cubic Ge₂Ir (Fm3̄m, cubic)
functional: HISS+SOC
average DOS within approximately ±0.2 eV of the Fermi level: 0.377 states/eV per atom

Sc3Ag2Al (P-3m1)
functional: DFT-PBEsol
remark: without LO-TO splitting
highest-frequency Γ mode without LO–TO splitting: 293 cm-1

rhombohedral CaCl₂Hg (R3̄m, rhombohedral), +3.38% [0001]/[112̄0] shear strain
functional: HLE16
relative permittivity εr (electronic contribution, averaged over directions): 2.589
static refractive index n(0) averaged over directions: 1.609

orthorhombic Ca₂CuGaRh (Imm2, orthorhombic), under 0.5 GPa pressure
functional: DFT-r2SCAN
lowest Γ-point phonon frequency excluding acoustic modes (imaginary reported as negative): 104.1 cm-1

rhombohedral HgS₆SeZn₆ (R3m, rhombohedral)
functional: DFT-HSE06
atomic volume: 21.2 Å³ per atom

tetragonal CGaLaTi₂ (P4/mmm, tetragonal)
functional: PET-OMat-S (machine-learned potential)
formation energy from the elements: -0.23 eV atom⁻¹

HfAuCl6 (P-1)
functional: rVV10
remark: without LO-TO splitting
highest-frequency Γ mode without LO–TO splitting: 334 cm-1

Ti6Se5O (P-62m)
functional: DFT-PBEsol
formation energy from the elements: -1.32 eV atom⁻¹

tetragonal AsS₄Sc₄ (I4/m, tetragonal)
functional: DFT-HSE06
average DOS within approximately ±0.2 eV of the Fermi level: 0.236 states/eV per atom

trigonal Al₃AsPSb (P3m1, trigonal)
functional: TASK
conduction-band effective mass: 0.35 m0

triclinic Al₂CaSeTe₃ (P1, triclinic)
functional: DFT-r2SCAN
remark: doubtful: the cells may differ in a second way, such as a distortion that only some of them made, so their differences needn't come from the stated change
lowest Γ-point phonon frequency excluding acoustic modes (imaginary reported as negative): 51.24 cm-1

rhombohedral CdPb₃S₂Se₂ (R3m, rhombohedral)
functional: PET-OMAD-S (machine-learned potential)
lowest Γ-point phonon frequency excluding acoustic modes (imaginary reported as negative): 38.14 cm-1

Ti2CuAl3 (R-3m), +0.75% biaxial strain in the (11-20) plane
functional: DFT-HSE06
calculated bandgap energy: 0.00 eV

orthorhombic MoNSiW (Pmm2, orthorhombic)
functional: DFT-PBEsol
remark: without LO-TO splitting
highest-frequency Γ mode without LO–TO splitting: 537 cm-1

triclinic Ag₂Br₂HgI₂ (P1, triclinic), +0.75% (010) biaxial strain
functional: GFN1-xTB (tight binding)
E_strained − E_unstrained: 0.224 meV/atom
mean biaxial stress (tension positive): 0.132 GPa

tetragonal Al₂GeMgN₄ (I4̄, tetragonal)
functional: PET-MAD-S 1.6 (machine-learned potential)
bulk modulus K: 185 GPa

ScAgAlSn (Pmmm)
functional: DFT-r2SCAN
calculated bandgap energy: 0.00 eV

hexagonal GeTiZn (P6̄m2, hexagonal)
functional: DFT (LDA)
formation energy from the elements: -0.29 eV atom⁻¹

tetragonal C₄HfVW₂ (P4/mmm, tetragonal)
functional: PBEsol+DMFT
largest persistent d-electron local moment in the paramagnet: 0.319 Bohr magnetons
largest instantaneous d-shell moment m_inst: 1.816 Bohr magnetons
quasiparticle mass enhancement: 1.162

monoclinic Hf₂N₆Ti₃Zr (C2/m, monoclinic), under 12 GPa pressure
functional: DFT-r2SCAN
maximum distance from N to its first-shell neighbors: 2.230 angstrom
relative volume change: -3.970 %

Y2TaNbSi2 (P-4m2)
functional: PET-OMat-S (machine-learned potential)
atomic volume: 20.8 Å³ per atom

2H-tantalum disulfide, uniaxially strained by +3% along [112̄0]
functional: rVV10
atomic volume: 20.1 Å³ per atom
observed: unstrained TaS2 (P63/mmc): volume = 19.18 Å³/atom (diffraction)

hexagonal BaGa₂Rh₃ (P6/mmm, hexagonal)
functional: SevenNet-0 (machine-learned potential)
lowest Γ-point phonon frequency excluding acoustic modes (imaginary reported as negative): 40.77 cm-1

CdHgSTe (Pmm2), +0.8% biaxial strain in the (001) plane
functional: DFT-PBEsol
calculated bandgap energy: 0.00 eV

Pb3Ge2Se2Te3 (R3m), on the lattice of Pb3Sn2Se2Te3
functional: DFT-r2SCAN
average nearest-neighbor distance: 2.988 angstrom
avg. NN distance at the Ge site (6 neighbors): 3.087 angstrom

tetragonal AgIn₂Zn (P4mm, tetragonal)
functional: r2SCAN+SOC
atomic volume: 20.6 Å³ per atom

rhombohedral FGaS (R3m, rhombohedral), under 6 GPa pressure
functional: rVV10
remark: without LO-TO splitting
highest-frequency Γ mode without LO–TO splitting: 601 cm-1

orthorhombic C₆Ge₅W (C222, orthorhombic), under 12 GPa pressure
functional: HSEsol
calculated bandgap energy: 0.00 eV

Zr2SiGeTeSe (Pmm2)
functional: DFT-HSE06
atomic volume: 20.5 Å³ per atom

InGaAl4P2Sb4 (Cm)
functional: GAM
formation energy from the elements: 0.17 eV atom⁻¹

A15 SnV₃, +0.5% (001) biaxial strain
functional: DFT-r2SCAN
remark: without LO-TO splitting
highest-frequency Γ mode without LO–TO splitting: 264 cm-1

tetragonal ordered Ba₀.₅Sr₀.₅TaNO₂ (I4mm, tetragonal)
functional: DFT-r2SCAN
formation energy from the elements: -2.62 eV atom⁻¹